First-principles data

Within PBEsol, ordered LiScS0.5Te1.5 (#5) is found to have a volume per atom of 29.7 Å^3/atom.
the strontium rhodium antimonide SrRh2Sb2 (#154) was studied in r²SCAN, where its wavenumber of the lowest-lying optical phonon at the Brillouin zone centre (negative if imaginary) equals 47.85 cm-1.
GaAl3BAs5 (#160) (+1.5% (0001) biaxial strain, out-of-plane dimension fixed) was studied in PBEsol, where its wavenumber of the lowest-lying optical phonon at the Brillouin zone centre (negative if imaginary) equals 47.08 cm-1.
the lead mercury selenide Pb3Hg2Se5 (#160) was studied in PBEsol, where its volume per atom equals 34.1 Å^3/atom.
ordered GaP0.8Sb0.2 (#44) (in the unit cell of In5P4Sb) was studied in r²SCAN, where its mean nearest-neighbour (NN) spacing equals 2.565 Å and its average of the 4 shortest interatomic distances from the Ga site equals 2.614 Å.
Within PBEsol, the lanthanum tantalum telluride LaTaTe4 (#36) (remark: doubtful: it relaxed to a cell whose proportions differ from the given one's by over 8%) is found to have a mean density of states in a window of roughly ±0.4 eV centred on EF of 0.457 states/eV per atom.
silicon carbide (#65) (6 GPa) was studied in PBEsol+D3(BJ) (remark: doubtful: the k-mesh, or the interpolation on it, may be too coarse; without LO-TO splitting), where its highest phonon wavenumber at q = 0 (without LO–TO splitting) equals 1462 cm-1. When SiC (3C (zinc blende), F-43m) at ambient pressure is measured, the highest zone-centre phonon is 797.5 cm⁻¹ (292 K, FTIR reflectance).
tin disulfide (#205) was studied in PBEsol, where its ΔEf equals -0.23 eV atom⁻¹. Measurements on SnS2 (P-3m1) find a formation enthalpy of -153.55 kJ/mol (298 K).
Within r²SCAN, CuAg2Pd (I4/mmm) is found to have a density of 10.50 g/cm3, a mean nearest-neighbour (NN) spacing of 2.783 Å, a unit cell dimension a of 3.938 Å, a cell length c of 7.868 Å and an average of the 12 shortest interatomic distances from the Pd site of 2.784 Å.
Within HSEsol+SOC, intermetallic TiMo2Al2 (#127) is found to have a mean density of states in a window of roughly ±0.2 eV centred on EF of 0.153 states/eV per atom.
Within PET-OMat-S (machine-learned potential), BeZnSi2Sb4 (#82) is found to have an incompressibility of 55 GPa.
Within PBEsol, CdAsS2Br (#12) is found to have an average electron effective mass of 0.32 m₀.
Within r²SCAN, the barium ruthenium zinc oxide Ba2RuZnO6 (#225) (uniaxial strain ∥ [111]: +2%, transverse dimensions constant) (remark: not the ground state) is found to have a magnetization M of 0.20 μ_B/atom.
the silver lutetium gallium selenide Ag2LuGaSe4 (#82) was studied in PBE0, where its calculated direct gap Eg,dir equals 2.897 eV, its Hill-averaged shear modulus GH equals 12.18 GPa, its VRH Young's modulus equals 33.79 GPa, its elastic constant C11 equals 58.42 GPa, its elastic constant C12 equals 42.81 GPa and its elastic constant C13 equals 45.27 GPa.
Within r²SCAN, Al3P2As (#115) is found to have an average electron effective mass of 0.31 m₀.
Within HISS, Hg3ZnSe2Te2 (Amm2) is found to have a calculated band-gap energy of 0.58 eV.
IrPtSn4 (P4/mmm) (-1.6% biaxial strain in the (001) plane) was studied in r2SCAN+SOC, where its volume per atom equals 21.6 Å^3/atom.
Within HSE06, GaAl2PAs2 (#156) (biaxial ε∥ = +2.4%, (0001) plane) is found to have a calculated band-gap energy of 1.89 eV.
the indium scandium oxide InScO3 (#155) was studied in PBEsol, where its volume per atom equals 12.2 Å^3/atom.
InBNP (#26) was studied in LDA (remark: doubtful: it includes the strain energy of another functional's geometry), where its ΔEf equals -0.24 eV atom⁻¹.
Within r²SCAN, C54 titanium digermanide (#70) (biaxial ε∥ = +1%, (001) plane) is found to have a wavenumber of the lowest-lying optical phonon at the Brillouin zone centre (negative if imaginary) of 92.22 cm-1.
Within WC, BeCdSSe (#25) is found to have a calculated direct gap Eg,dir of 1.392 eV.
Within PBEsol, the barium copper cadmium sulfide Ba2Cu2Cd2S5 (#12) (under uniaxial strain of +1% in the [001] direction) is found to have a wavenumber of the lowest-lying optical phonon at the Brillouin zone centre (negative if imaginary) of 34.97 cm-1.
aluminum antimonide (#216) (under uniaxial strain of -3% in the [111] direction) was studied in LDA, where its energy difference ΔE with respect to the unstrained lattice equals 7.696 meV per atom and its stress along the uniaxial loading direction (positive for tension) equals -2.856 GPa.
the tin bismuth sulfide SnBi4S7 (#164) was studied in r2SCAN+rVV10 (remark: without LO-TO splitting), where its highest phonon wavenumber at q = 0 (without LO–TO splitting) equals 266 cm-1.
Sn3Pb5 (P-43m) was studied in PBEsol, where its mean density of states in a window of roughly ±0.4 eV centred on EF equals 0.233 states/eV per atom, its highest Gamma-point phonon wavenumber of the calculated cell equals 140.5 cm-1 and its ΔE_mix vs. Fd-3m Sn and Fd-3m Pb equals 25.86 meV per atom.
BeCu2SnSeS3 (#1) (10 GPa) was studied in PBEsol, where its wavenumber of the lowest-lying optical phonon at the Brillouin zone centre (negative if imaginary) equals 57.24 cm-1.
intermetallic HfRhNiCu (#47) was studied in WC, where its wavenumber of the lowest-lying optical phonon at the Brillouin zone centre (negative if imaginary) equals 130.8 cm-1.
Within HSE06, Na3SeH (Pm-3m) is found to have a calculated direct gap Eg,dir of 3.975 eV.
Within HSE06, Heusler MnCo2Si (Fm-3m) (-0.5% biaxial strain in the (001) plane) is found to have a calculated band-gap energy of 0.00 eV. As measured, unstrained MnCo2Si (full-Heusler, Fm-3m) has a band gap of 0 eV (metallic, no gap).
Within MACE-MPA-0 (machine-learned potential), Mn3ZnC (Pm-3m) (-2.4% biaxial strain in the (110) plane) (remark: without LO-TO splitting) is found to have a highest phonon wavenumber at q = 0 (without LO–TO splitting) of 624 cm-1.
Ti4S5Te3 (P3m1) (-1.2% uniaxial strain along [11-20]) was studied in r2SCAN+D3(BJ), where its mean density of states in a window of roughly ±0.4 eV centred on EF equals 0.454 states/eV per atom, its energy difference ΔE with respect to the unstrained lattice equals 0.913 meV per atom and its stress along the uniaxial loading direction (positive for tension) equals -1.132 GPa.